Simulation summary

cobalt monoselenide (CoSe) [P6₃/mmc]; PBEsol (remark: without LO-TO splitting); highest zone-center phonon frequency 252 cm-1
wurtzite-derived magnesium germanium nitride; PBEsol; volume 12 Å³/atom
MnFe [Pm-3m], -3% uniaxial strain along [111]; PBEsol; volume 10 Å³/atom
ScBi₂AlO₆ [R3]; PBE; mean electron effective mass 0.57 m_e
manganese nickel nitride (Mn₃NiN) [P-4m2], under biaxial strain of +2.4% in the (001) plane; rSCAN; density of states within about 0.4 eV of the Fermi level 0.481 states/eV per atom; largest spin moment on one atom 3.387 μB
tetragonal zirconium oxide sulfide [P4/nmm], under biaxial strain of -1% in the (001) plane; LDA; volume 13 Å³/atom; vs lab value: unstrained ZrOS (P213): volume = 15.40 Å³/atom (diffraction)
gamma-magnesium dihydride [Pbcn], initially orthorhombic Pca2_1; WC; computed band gap 3.5 eV
α-wolfram; PBEsol; volume 16 Å³/atom; vs lab value: volume = 15.85 Å³/atom (298 K, diffraction)
Hf₃VCN₃ [Amm2], spin-restricted; LDA; density of states within about 0.4 eV of the Fermi level 0.409 states/eV per atom
CdMgZn2Te4 [Pmm2], +1.5% uniaxial strain along [010]; PW91; computed band gap 1.0 eV
SnGeC14 [P-42m]; PBE (remark: without LO-TO splitting); highest zone-center phonon frequency 1181 cm-1
Ge2N2O [Cmc21], +2% biaxial strain in the (001) plane; HSE03; computed band gap 3.5 eV